Compound & Space group & Case & Functional & Remark & Result & experimental value \\
\hline
Cd$_{2}$Hg$_{4}$S$_{5}$Se & P3m1, No. 156 & - & PET-OMat-S (machine-learned potential) & - & formation energy -0.29 eV per atom & - \\
cubic PbHfO3 & Pm-3m & - & WC & doubtful & m$_{h}$* (harmonic average over directions) 0.468 m₀ & - \\
C$_{16}$H$_{10}$ZnN$_{4}$O$_{2}$ & P$\bar{1}$, No. 2 & - & r²SCAN+D3(BJ) & - & a 3.759 Å; cell length b 8.431 Å; cell length c 10.41 Å; D$_{calc}$ 1.841 g/cc; mean distance to the closest neighbouring atom 1.196 Å; distance from carbon to the closest atom in its first coordination shell 1.081 Å & - \\
ZrAuSn & P6$_{3}$mc, No. 186 & - & HSE06 & - & calculated band gap 0.00 eV & - \\
CsZnP & P$\bar{6}$m2, No. 187 & under uniaxial strain of -2.4% in the [1$\bar{1}$00] direction, other dimensions fixed & PBEsol+D3(BJ) & - & average electron effective mass 0.33 m₀ & - \\
SrHfTeO6 & P312 & - & N12 & - & static dielectric constant κ 10.8 & - \\
TaCr$_{8}$ & I4/mmm, No. 139 & +2.25% shear, axes [100] and [001] & PET-OMat-S (machine-learned potential) & - & strain energy 1.752 meV/atom; shear stress τ 1.999 GPa & - \\
Li$_{4}$SiGeS$_{6}$ & P1, No. 1 & - & PBEsol & doubtful & m$_{h}$* (harmonic average over directions) 0.877 m₀ & - \\
FeIr$_{3}$ & Pm$\bar{3}$m, No. 221 & biaxial ε$_{∥}$ = +1.5%, (111) plane & MACE-MPA-0 (machine-learned potential) & - & strain energy 12.49 meV/atom; ⟨σ$_{∥}$⟩ (tension positive) 9.112 GPa & - \\
Rb4PtAs2 & R-3m & at 3 GPa & PBEsol & - & near-Fermi-level density of states (DOS, window half-width ≈ 0.2 eV) 0.862 states/eV per atom & - \\
SbNO$_{2}$F$_{6}$ & Cmmm, No. 65 & under 4 GPa pressure & rev-vdW-DF2 & - & calculated band gap 3.52 eV & - \\
Cs$_{2}$PtF$_{5}$ & P4/mmm, No. 123 & - & PBEsol & - & refractive index n (λ = 193 nm) 2.520; extinction coefficient κ (λ = 193 nm) 0.460 & - \\
Ni3ZnAg2Cu9 & Cm & - & PBEsol & - & cell volume per atom 12.0 Å³/atom & - \\
MoN & P6$_{3}$/mmc, No. 194 & biaxial ε$_{∥}$ = -1%, (11$\bar{2}$0) plane & HSE06 & - & calculated band gap 0.00 eV & unstrained MoN (phase not stated): band gap 0 eV (a metal, no gap) \\
CaAuZn$_{3}$ & I4mm, No. 107 & - & r2SCAN & - & near-Fermi-level density of states (DOS, window half-width ≈ 0.2 eV) 0.452 states/eV per atom & - \\
Ru2NiSn & P4/mmm & - & PBEsol & without LO-TO splitting & highest optical phonon frequency at Γ 275 cm⁻¹ & - \\
YAlCO & R$\bar{3}$m, No. 166 & - & PBEsol & doubtful & static dielectric constant κ 23.1 & - \\
Pt$_{5}$ZnP & P4/mmm, No. 123 & under 5 GPa pressure & r2SCAN & - & a 3.867 Å; cell length c 6.896 Å; D$_{calc}$ 17.26 g/cc; mean distance to the closest neighbouring atom 2.505 Å; distance from platinum to the closest atom in its first coordination shell 2.413 Å; longest Pt bond length in the first coordination shell 2.785 Å & - \\
Zr$_{3}$PtS$_{8}$ & P$\bar{3}$m1, No. 164 & - & rev-vdW-DF2 & - & m$_{h}$* (harmonic average over directions) 0.969 m₀ & - \\
MgPd$_{4}$O$_{8}$ & R$\bar{3}$m, No. 166 & +1.2% shear, axes [11$\bar{2}$0] and [1$\bar{1}$00] & PBEsol & doubtful: the cells may differ in a second way, such as a distortion that only some of them made, so their differences needn't come from the stated change & near-Fermi-level density of states (DOS, window half-width ≈ 0.4 eV) 0.527 states/eV per atom & - \\
S & I4/mmm, No. 139 & under 2 GPa pressure & LDA & without LO-TO splitting & highest optical phonon frequency at Γ 730 cm⁻¹ & S (orthorhombic (rhombic), Fddd) at ambient pressure: highest zone-centre phonon 477 cm⁻¹ (100 K, Raman-active Ag internal mode, Raman scattering) \\
In3BP2Sb2 & Pm & - & MS1 & doubtful: it includes the strain energy of another functional's geometry & formation energy 0.08 eV per atom & - \\
Y$_{2}$TiCu$_{6}$ & P6/mmm, No. 191 & - & HSE06 & doubtful: it includes the strain energy of another functional's geometry & formation energy -0.03 eV per atom & - \\
YZnPb & P6$_{3}$/mmc, No. 194 & biaxial ε$_{∥}$ = -0.75%, (11$\bar{2}$0) plane & r2SCAN & - & cell volume per atom 23.9 Å³/atom & - \\
AgZn$_{5}$ & P4/mmm, No. 123 & - & PBEsol & - & cell volume per atom 14.5 Å³/atom & - \\
L10 CoPt & P4/mmm, No. 123 & biaxial ε$_{∥}$ = +1.5%, (001) plane & PBEsol & - & cell volume per atom 13.1 Å³/atom & unstrained CoPt (P4/mmm): volume 13.34 Å³/atom (diffraction) \\
Cr4Cu2CN & Pmm2 & +1.5% uniaxial strain along [001] & PBEsol & doubtful & longest C bond length in the first coordination shell 1.978 Å; avg. transverse strain ε$_{T}$ -0.275 % & - \\
C$_{30}$H$_{18}$ & C2/c, No. 15 & under 6 GPa pressure & AK13 & - & average electron effective mass 1.06 m₀ & - \\
Ru$_{3}$Co$_{2}$Rh$_{3}$ & Pmm2, No. 25 & under 5 GPa pressure & BEEF-vdW & - & near-Fermi-level density of states (DOS, window half-width ≈ 0.2 eV) 1.296 states/eV per atom; spin polarisation of the electronic states near the Fermi level 5.88 %; maximum local spin moment 1.483 μB & - \\
LiSeO$_{4}$ & P$\bar{1}$, No. 2 & - & MACE-MPA-0+D3(BJ) (machine-learned potential) & without LO-TO splitting & highest optical phonon frequency at Γ 852 cm⁻¹ & - \\
Nb$_{5}$Pd$_{2}$ & I4/mmm, No. 139 & - & HSEsol & - & cell volume per atom 16.6 Å³/atom & - \\
B82 Ni$_{2}$In & - & - & PBEsol & - & formation energy -0.04 eV per atom & - \\